First-principles data

When Zr4Pt2NiPd [Pm] (under biaxial strain of +1.6% in the (001) plane) is calculated with r2SCAN-L, the density of states within about 0.2 eV of the Fermi level is 0.784 states/eV per atom.

When Ni2Cu4Al9 [P-3m1] is calculated with SCAN (remark: doubtful: it includes the strain energy of another functional's geometry), the energy of formation is -0.4 eV/atom.

When LiIrS2 [P-3m1] is calculated with PBEsol, the energy of formation is -0.8 eV/atom.

We ran PBEsol on RuCo2NiGe2 [P3m1] and found that its lowest optical phonon at the zone centre (negative if imaginary) is 109.1 cm⁻¹.

We ran r²SCAN on B2Al5As4Bi3 [R3m] (P = 2 GPa) and found that its density of states within about 0.4 eV of the Fermi level is 0.112 states/eV per atom.

When Pt5CoCu4Bi2 [Cm] is calculated with PBEsol, the net moment is 0.2 μB/atom.

In the lab, unstrained CaTiO3 (Pnma) shows a band gap of 3.4 eV. When tetragonal CaTiO3 (uniaxial [110] strain of +1.5%, laterally clamped) is calculated with AM05, the computed band gap is 2.2 eV.

We ran MACE-MPA-0 (machine-learned potential) on ZrPt3Ge2Si2 [Pm] and found that its bulk modulus is 122 GPa.

We ran SevenNet-0 (machine-learned potential) on RuFeNi4 [Pmmm] and found that its lowest optical phonon at the zone centre (negative if imaginary) is 66.18 cm⁻¹.

We ran r²SCAN on CoFeAl [I4mm] and found that its net moment is 1.3 μB/atom.

We ran PBEsol on Ir2CuAl4 [R-3m] and found that its density of states within about 0.2 eV of the Fermi level is 0.261 states/eV per atom.

When Rh2MnIn [P4/mmm] (up-up-down magnetic order) is calculated with PBEsol+SOC, the net moment is 0.4 μB/atom.

We ran SevenNet-0 (machine-learned potential) on WMo3N4 [C2/m] ([001] axis strained uniaxially by +1%) and found that its energy relative to the unstrained cell is 0.840 meV/atom and its uniaxial stress, positive in tension is 2.821 GPa.

Experiment gives unstrained MnGa4 (cubic PtHg4 type, Im-3m) an ordered moment of 0.8 μB (for Mn, 1.5 K, neutron powder diffraction). When MnGa4 [Im-3m] (applied [110]–[001] shear of +3%) is calculated with rVV10 (remark: not the ground state), the density of states within about 0.2 eV of the Fermi level is 0.420 states/eV per atom, the spin polarisation near the Fermi level is 49.46 %, the largest spin moment on one atom is 0.672 μB, the energy relative to the unstrained cell is 3.121 meV/atom and the shear stress is 1.869 GPa.

We ran PBEsol on Cs2AgAuTe2 [P-6m2] and found that its lattice constant a is 4.729 Å, its lattice constant c is 11.08 Å, its density is 6.392 g/cm³ and its mean distance to the nearest neighbour is 3.116 Å.

In the lab, unstrained SnSe (orthorhombic, distorted NaCl, Pnma) shows a hole mass of 0.15 m_e. We ran r2SCAN+rVV10 on orthorhombic SnSe [Pnma] (applied [100]–[010] shear of +2.4%) and found that its hole mass (harmonic mean over directions) is 0.317 m_e, its median energy of the optical transitions is 3.126 eV, its energy relative to the unstrained cell is 0.807 meV/atom and its shear stress is 0.394 GPa.